| Formula | Space group | Case | Method | Remark | Result | measured |
|---|---|---|---|---|---|---|
| tetragonal Pd3W | I4/mmm | - | PBEsol | - | room-temperature resistivity 17.2 μΩ·cm | - |
| rhombohedral Hg5Se4Te | R3m | - | PBEsol | without LO-TO splitting | top zone-centre optical mode 174 cm^-1 | - |
| orthorhombic PtBa2O4 | Cmmm | - | MACE-MPA-0 (machine-learned potential) | - | volume per atom 20.1 Å^3/atom | - |
| zinc-blende CdO | - | - | HSE06 | - | computed bandgap energy 1.00 eV | CdO (Fm-3m): band gap 0.8 eV |
| TaZr2TiN4 | Cmmm | - | MACE-MPA-0 (machine-learned potential) | - | volume per atom 11.3 Å^3/atom | - |
| BaYCuSe3 | Cmcm | - | r²SCAN | - | frequency of the lowest Γ-point optical mode (negative values denote imaginary frequencies) 49.84 cm^-1; direction-averaged lattice contribution to the thermal conductivity at 300 K 1.891 W/mK; mean κ_lat of the monoisotopic crystal at T = 300 K 1.906 W/mK | - |
| ScInGaN3 | P3m1 | - | WC | - | CBM effective mass 0.36 m_0 | - |
| rhombohedral ScAs3S6 | R3m | - | PET-OMAD-S+D3(BJ) (machine-learned potential) | - | frequency of the lowest Γ-point optical mode (negative values denote imaginary frequencies) 30.01 cm^-1 | - |
| tetragonal TaLiN2 | I-42d | - | r²SCAN | - | formation energy -1.16 eV per atom | - |
| tetragonal K2AsOF5 | I4mm | - | MS-PBEl | - | CBM effective mass 0.97 m_0 | - |
| tetragonal Al2NP | P-4m2 | - | r²SCAN+D3(BJ) | - | frequency of the lowest Γ-point optical mode (negative values denote imaginary frequencies) 124.0 cm^-1; one-third of the trace of the high-frequency dielectric tensor 6.622; direction-averaged n(0) 2.573; optical birefringence (extraordinary minus ordinary) 0.089 | - |
| Sr2TeCl2 | P-3m1 | - | PET-OMat-S (machine-learned potential) | - | single-crystal elastic constant C44 22.12 GPa; Poisson's ratio (Hill) 0.303; longitudinal wave velocity of the polycrystalline aggregate 3.698 km s⁻¹; v_t (polycrystal) 1.966 km s⁻¹; elastic-constant Debye temperature T_D 204.4 K | - |
| chalcopyrite CdGeP2 | I-42d | +1% biaxial strain parallel to (001) | r²SCAN | without LO-TO splitting | top zone-centre optical mode 379 cm^-1 | - |
| tetragonal Rh3TiY2 | P4/mmm | - | r²SCAN | - | crystal density 8.149 g/cm^3; mean nearest-neighbour distance 2.802 Å; cell length a 3.219 Å; lattice parameter c 10.51 Å; average of the 14 shortest interatomic distances from the Y site 3.125 Å | - |
| cubic Al8Au3Pt | Pm-3m | - | HSE06 | - | volume per atom 18.0 Å^3/atom | - |
| rhombohedral Zn3MgS4 | R3m | - | PBEsol | - | frequency of the lowest Γ-point optical mode (negative values denote imaginary frequencies) 50.00 cm^-1 | - |
| InHCl | I4/mmm | - | r²SCAN | without LO-TO splitting | top zone-centre optical mode 4372 cm^-1 | - |
| orthorhombic Cr3VB2 | Fmm2 | ε_[001] = +1.6%, uniaxial | PET-OMat-S (machine-learned potential) | - | E(ε) − E(0) 2.953 meV/atom; uniaxial tensile stress (negative in compression) 5.998 GPa | - |
| orthorhombic AlRu3NbTi | Amm2 | - | r²SCAN | - | density of states within about 0.2 eV of the Fermi energy 0.171 states/eV per atom | - |
| BeZnSnPbAs4 | I-4 | - | HSE06 | - | computed bandgap energy 0.43 eV | - |
| tetragonal GeO2 | - | - | HSE06 | - | volume per atom 9.3 Å^3/atom | volume 9.26 Å³/atom (diffraction) |
| tetragonal Cu2KSbSe4 | I-42m | - | PBEsol | - | crystal density 4.840 g/cm^3; mean nearest-neighbour distance 2.540 Å; cell length a 6.411 Å; lattice parameter c 10.08 Å; average of the 4 shortest interatomic distances from the Cu site 2.451 Å | - |
| tetragonal TaO | P4/nmm | - | MS-PBEl | - | volume per atom 11.5 Å^3/atom | TaO (Fm-3m): volume 10.81 Å³/atom (diffraction) |
| triclinic MoLuO4F | P-1 | - | HSE06 | - | computed bandgap energy 5.55 eV | - |